Computed values

[SevenNet-0 (machine-learned potential)] NbAsS in Immm, under uniaxial strain of +3% in the [001] direction: lowest optical phonon frequency at Γ (imaginary shown as negative) = 61.02 cm^-1
[r²SCAN+D3(BJ)] POF in P1: calculated bandgap = 4.7 eV
[HSE06] Mg2Hg2Se3Te in R3m, (11-20) biaxial strain, ε = +1%: cell volume per atom = 30 Å^3/atom
[PET-MAD-S 1.6 (machine-learned potential)] V5Au in Cmmm: isotropic shear modulus μ (Hill approximation) = 63.28 GPa, Hill-averaged Young's modulus = 169.2 GPa, Poisson's ratio (Hill) = 0.337, polycrystalline longitudinal sound velocity = 5.343 km s⁻¹, transverse elastic wave velocity in the polycrystal = 2.651 km s⁻¹, Debye temperature from elastic constants = 368.6 K
[rMS-RPBEl] ordered BaTe0.75S0.25 in Pm-3m: cell volume per atom = 43 Å^3/atom
[r2SCAN] K2BeO2 in I4/mmm (remark: doubtful): hole conductivity effective mass (directional harmonic mean) = 2.609 m0
[r2SCAN] ordered Hf0.5Zr0.5O2 in P21/m (remark: without LO-TO splitting): highest Γ-point phonon frequency = 705 cm^-1
[HSE06] HfPt5Al4 in P4/mmm: calculated bandgap = 0.0 eV
[WC] Cs2SCl4Br2 in I4/mmm (remark: doubtful: it includes the strain energy of another functional's geometry): E_f = -1.1 eV atom⁻¹
[r²SCAN+rVV10] FrBiBr6 in R-3, (11-20) biaxial strain, ε = +1.5%: E_strain = 1.326 meV atom⁻¹, average in-plane stress (tensile positive) = 0.380 GPa
[r2SCAN] wolframite-type NiMoO4, under uniaxial strain of -1.2% in the [100] direction (remark: not the ground state; without LO-TO splitting): highest Γ-point phonon frequency = 844 cm^-1; vs measured: unstrained NiMoO4 (P2/c): highest zone-centre phonon 852 cm⁻¹ (polycrystal, 295 K, Raman spectroscopy)
[SevenNet-l3i5+D3(BJ) (machine-learned potential)] In6NP4As in R3, (0001) biaxial strain, ε = +2% (remark: without LO-TO splitting): highest Γ-point phonon frequency = 384 cm^-1
[r²SCAN+SOC] CsSbSTe in R3m: E_f = -0.7 eV atom⁻¹
[BEEF-vdW] Heusler HfPd2Sn, (001) biaxial strain, ε = -0.8%: cell volume per atom = 18 Å^3/atom
[WC] Tl3TaS4 in I-43m: E_f = -0.6 eV atom⁻¹
[MACE-MPA-0 (machine-learned potential)] ordered Zr0.75Ti0.25Si in Pm: cell volume per atom = 17 Å^3/atom
[r²SCAN+D3(BJ)-ATM] Au2PdSn in R3m: cell volume per atom = 20 Å^3/atom
[PET-OMAD-S (machine-learned potential)] Ti5Cu3 in Im-3m: isotropic shear modulus μ (Hill approximation) = 26.40 GPa, Hill-averaged Young's modulus = 73.79 GPa, stiffness matrix element C11 = 132.8 GPa, stiffness matrix element C12 = 113.6 GPa, stiffness matrix element C44 = 50.53 GPa, Poisson's ratio (Hill) = 0.398
[optB86b-vdW] TiNbGe in I4/mmm: D(E) averaged from about 0.2 eV below to about 0.2 eV above EF = 0.559 states/eV per atom
[B1WC] MgAlGaO4 in Imma: calculated bandgap = 5.6 eV
[r2SCAN] CsKAsH in P3m1: cell volume per atom = 33 Å^3/atom
[r2SCAN] CsRb2InBr4 in P2/m, under uniaxial strain of +2.4% in the [010] direction: a-axis length = 8.444 Å, b-axis lattice constant = 5.039 Å, unit cell dimension c = 8.482 Å, crystal density = 3.620 g/cm³, average nearest-neighbor distance = 3.437 Å, minimum first-shell distance around Rb = 3.396 Å
[HSE06] ordered CdBr1.5Cl1.5 in C2, 0.5 GPa: calculated bandgap = 3.8 eV
[PBEsol] Nb4B2SnSe in P-6m2: lowest optical phonon frequency at Γ (imaginary shown as negative) = 91.23 cm^-1